Calculated properties

## HfSn₂PtSe₈ [C2/m, no. 12]
rSCAN results
m_h* (harmonic average over directions): 0.649 mₑ

## CaNi₄O₈ [R3̄m, no. 166]
GGA-PBE results
calculated density: 4.209 g/cm3
mean NN distance: 1.945 Å
lattice parameter along the a axis: 5.741 Å
c-axis length: 16.70 Å
average distance from the Ni site to its 6 nearest neighbors: 1.927 Å

## AlTaO₄ [P4̄m2, no. 115], at 8 GPa
GGA-PBE results
remark: doubtful
m_h* (harmonic average over directions): 1.045 mₑ

## Co₂PtNi₉ [P4/mmm, no. 123]
RPBE results
remark: doubtful: it includes the strain energy of another functional's geometry
ΔE_f: 0.02 eV per atom

## cubic PbTiO₃, optimization started from an orthorhombic Pmmm cell
GGA-PBEsol results
calculated density: 8.373 g/cm3
mean NN distance: 2.121 Å
lattice parameter along the a axis: 3.917 Å
shortest Pb nearest-neighbor distance: 2.770 Å
measured: a = 3.96 Å (cubic perovskite); PbTiO3 (tetragonal, P4mm): density 7.95 g/cm³ (single crystal, 293 K)

## Pb₂SnTiO₆ [R3m, no. 160], uniaxial strain ∥ [0001]: -0.8%
GGA-PBE results
average transverse strain: 0.155 %

## GeSb₂SeTe₃, sheet, biaxial strain ε_∥ = -0.5%
GGA-PBE results
remark: doubtful
IP: 4.41 eV

## Pb2ZrTiO6 [P4/mmm]
AM05 results
remark: doubtful
m_h* (harmonic average over directions): 1.642 mₑ

## Cd5Hg3S7Se [R3m]
PET-MAD-S 1.6 (machine-learned potential) results
ΔE_f: -0.60 eV per atom

## Pt3Cu4Al5 [Cmm2]
GGA-PBEsol results
electronic density of states near the Fermi level (within about 0.4 eV): 0.328 states/eV per atom

## Mg₂Cd₄S₃Te₃ [P3m1, no. 156]
PET-OMat-S (machine-learned potential) results
min. optical phonon freq. at Γ (imag. as negative): 19.51 1/cm

## antifluorite Mg₂Sn [Fm3̄m, no. 225]
LDA results
cell volume per atom: 25.0 Å^3/atom
measured: volume 25.80 Å³/atom (diffraction)

## CuAlCr₄S₈ [F4̄3m, no. 216], biaxially strained by +1.5% in the (001) plane
GGA-PBE results
calculated density: 3.670 g/cm3
mean NN distance: 2.332 Å
minimum distance from S to its nearest neighbors: 2.309 Å
maximum distance from S to its first-shell neighbors: 2.477 Å
perpendicular strain ε_⊥ along the (001) normal: -1.434 %

## Fe₂Mn [I4/mmm, no. 139]
MACE-MPA-0 (machine-learned potential) results
cell volume per atom: 10.9 Å^3/atom

## ordered WS₀.₇₅Se₁.₂₅ [P3m1, no. 156], 15% unlike-species pairs, P3m1 ordering
HSEsol results
computed bandgap: 0.86 eV

## TiMo₃CN₃ [P3m1, no. 156], biaxially strained by -1.5% in the (112̄0) plane
r²SCAN results
perpendicular strain ε_⊥ along the (112̄0) normal: 1.055 %

## Fe₄Pd [R3̄m, no. 166]
MACE-MPA-0 (machine-learned potential) results
VRH shear modulus G: 63.17 GPa
VRH-averaged elastic modulus E: 167.7 GPa
elastic stiffness constant C11: 273.9 GPa
elastic stiffness constant C12: 126.4 GPa
elastic stiffness constant C13: 94.71 GPa
elastic stiffness constant C33: 275.4 GPa

## In₃Ga₂AlN₆ [Cm, no. 8], uniaxial strain ∥ [001]: -0.5%
GGA-PBE results
computed bandgap: 0.58 eV

## MnPS₃, sheet, biaxial strain ε_∥ = -1.5%
GGA-PBE results
mean NN distance: 2.156 Å
z_max − z_min of the atomic positions: 3.285 Å
minimum distance from S to its nearest neighbors: 2.046 Å
maximum distance from S to its first-shell neighbors: 2.046 Å

## ordered AlP₀.₅As₀.₅ [R3m, no. 160], uniaxial strain ∥ [11̄00]: -1%
GGA-PBEsol results
cell volume per atom: 21.6 Å^3/atom

## Ta4B3 [R3m]
PET-OMAD-S (machine-learned potential) results
remark: without LO-TO splitting
maximum zone-center phonon frequency (no LO-TO splitting): 660 1/cm

## MgZn₆O₇ [C2/m, no. 12], uniaxial strain ∥ [010]: -1.2%
GGA-PBE results
computed smallest direct gap: 1.220 eV

## Ga₆Se₇ [P2₁/m, no. 11], at 4 GPa
PBEsol0 results
remark: doubtful
computed bandgap: 0.91 eV

## AgVW₂O₈ [C2/c, no. 15]
r²SCAN results
magnetic moment: 0.17 μB/atom

## Zn₂PI [R3m, no. 160], at 1.5 GPa
r²SCAN results
computed smallest direct gap: 1.407 eV

## TlAlH4 [I4/mcm], +1.5% biaxial strain in the (001) plane
LDA results
computed bandgap: 0.00 eV

## Sr3O2Se [P-3m1]
MACE-MPA-0+D3(BJ) (machine-learned potential) results
remark: without LO-TO splitting
maximum zone-center phonon frequency (no LO-TO splitting): 361 1/cm

## InPS4 [I-4], +0.75% biaxial strain in the (100) plane
HSE06@PBE results
computed smallest direct gap: 3.531 eV
measured: unstrained InPS4 (I-4): band gap 3.44 eV

## LaSr₄ [R3̄m, no. 166]
PET-OMAD-S (machine-learned potential) results
ΔE_f: 0.11 eV per atom

## FeSi-type OsSi [P213]
PBE+SOC results
remark: doubtful: the gap is so narrow that the bands may be crossed or inverted
computed smallest direct gap: 0.197 eV
measured: band gap 0.34 eV (cubic)

## AgSbTi2O6 [R3], -2.25% biaxial strain in the (0001) plane
GGA-PBE results
cell volume per atom: 13.4 Å^3/atom

## body-centered cubic Mo
GGA-PBE results
incompressibility: 261 GPa
measured: bulk modulus 261 GPa (fiber)